PBEsol gives TaV2SiC4 in P3m1 (+2% biaxial strain in the (10-10) plane, other dimensions held) a lowest optical phonon at the zone centre (negative if imaginary) of 74.92 cm⁻¹.

MACE-MPA-0 (machine-learned potential) gives SrRhGa in P4/nmm, tetragonal a lowest optical phonon at the zone centre (negative if imaginary) of 85.24 cm⁻¹.

PBEsol+U predicts that SrVF6 in R-3m, rhombohedral (+1% biaxial strain in the (11-20) plane) has a largest spin moment on one atom of 0.971 μB.

MS0 gives MnBeZn2O4 in I-42m, tetragonal (on the lattice of MgBeZn2O4) a largest spin moment on one atom of 4.435 μB.

LDA predicts that Si7Sn in I-42m, tetragonal has a volume of 21.1 Å³ per atom.

PET-OMat-S (machine-learned potential) gives Ti2Ni2Cu2InAl in P-4m2, tetragonal a shear modulus (Hill average) of 54.85 GPa, a Young's modulus (Hill average) of 145.3 GPa, an elastic constant C11 of 234.4 GPa, an elastic constant C12 of 61.49 GPa, an elastic constant C13 of 118.7 GPa and an elastic constant C33 of 179.2 GPa.

PBEsol gives Sr8SbAs3 in Amm2, orthorhombic a bulk modulus of 32 GPa.

WC predicts that RbLiTeBr6 in P312, trigonal has a calculated band gap of 2.62 eV.

PBEsol+DMFT predicts that Sc3OsRuAu in I4/mmm, tetragonal has a largest lasting moment of a d shell in the paramagnet of 0.037 μB, a largest instantaneous moment of a d shell of 1.428 μB and a mass enhancement of the quasiparticles of 1.022.

PET-MAD-S 1.6 (machine-learned potential) predicts that Sr2AlAsO6 in Fm-3m, cubic has a lowest optical phonon at the zone centre (negative if imaginary) of 154.6 cm⁻¹.

GFN1-xTB (tight binding) gives hexagonal-diamond germanium (+1.6% biaxial strain in the (0001) plane) a volume of 24.9 Å³ per atom. Experimentally, unstrained Ge (Fd-3m) has a volume of 22.63 Å³/atom (298 K, diffraction).

LDA gives rock-salt yttrium mononitride in Fm-3m, cubic (remark: doubtful: the gap is so narrow that the bands may be crossed or inverted) a calculated smallest direct gap of 0.469 eV. As measured, YN (Fm-3m) has a smallest direct gap of 1.45 eV (powder, optical absorption edge).

PET-MAD-S 1.6 (machine-learned potential) gives W2TiSi2C5 in P3m1, trigonal (remark: without LO-TO splitting) a top optical phonon of 823 cm⁻¹.

rev-vdW-DF2 gives trinickel aluminide in Fm-3m, cubic a calculated band gap of 0.00 eV. In experiments on Ni3Al (Cu3Au type, Pm-3m), the band gap is 0 eV (a metal, no gap).

r2SCAN gives VIrCo in P6_3/mmc, hexagonal (-0.75% biaxial strain in the (0001) plane) (remark: without LO-TO splitting) a top optical phonon of 311 cm⁻¹.

PET-MAD-S 1.6 (machine-learned potential) predicts that BaAlInSe2Te2 in Ama2, orthorhombic has a bulk modulus of 24 GPa.

HSE06 gives Zr4SiSn in I422, tetragonal a density of states within about 0.2 eV of the Fermi level of 0.383 states/eV per atom.

MACE-MPA-0+D3(BJ) (machine-learned potential) gives K2Li4BiAs in Pmm2, orthorhombic a bulk modulus of 23 GPa.

r2SCAN gives strontium arsenide in P-3m1, trigonal (remark: doubtful: it relaxed to a cell whose proportions differ from the given one's by over 8%) a bulk modulus of 25 GPa.

LC-ωPBE gives K3VO4 in I-42m (-1% biaxial strain in the (001) plane) a calculated band gap of 10.63 eV.

HSE06 predicts that Zn3Pb2SiP6 in C2, monoclinic has an energy of formation of -0.14 eV per atom.

GFN1-xTB (tight binding) predicts that NaAg4Br5 in I4/mmm, tetragonal (-0.8% biaxial strain in the (001) plane) has a lowest optical phonon at the zone centre (negative if imaginary) of 17.24 cm⁻¹.

DD-PBE0 gives MgCd7SSe7 in P3m1, trigonal (-1.5% biaxial strain in the (0001) plane) a calculated smallest direct gap of 1.766 eV.

TPSS gives YNi2Ga in R-3m a volume of 16.3 Å³ per atom.

r2SCAN predicts that TaNb2B6 in R-3m, rhombohedral has an energy of formation of -0.73 eV per atom.

optB88-vdW gives LaPtGe2Si in I4mm a volume of 20.2 Å³ per atom.

PET-OMat-S+D3(BJ) (machine-learned potential) predicts that Ga3AlN2P2 in Cm, monoclinic (-0.75% uniaxial strain along [010]) has a lowest optical phonon at the zone centre (negative if imaginary) of 79.29 cm⁻¹.

r2SCAN gives CaCdAsH in P6_3mc, hexagonal (+0.5% uniaxial strain along [11-20]) (remark: without LO-TO splitting) a top optical phonon of 1359 cm⁻¹.

r2SCAN+rVV10 predicts that ZrHfZn4 in F-43m, cubic has a volume of 16.1 Å³ per atom.

vdW-DF3-opt1 predicts that cadmium sulphide in R3m, rhombohedral (+1.5% biaxial strain in the (0001) plane) has a calculated smallest direct gap of 0.869 eV. Experimentally, unstrained CdS (P63mc) has a band gap of 2.5 eV.

HSE06 gives Ba3La in Cmmm a density of states within about 0.2 eV of the Fermi level of 1.060 states/eV per atom, a shear modulus (Hill average) of 7.22 GPa, a Young's modulus (Hill average) of 17.91 GPa, a Poisson's ratio (Hill average) of 0.240, a longitudinal speed of sound in a polycrystal of 2.291 km/s and a transverse speed of sound in a polycrystal of 1.340 km/s.

PBEsol gives Ba3HfZrSnO9 in P3m1, trigonal (remark: doubtful) a hole mass (harmonic mean over directions) of 1.178 m_e.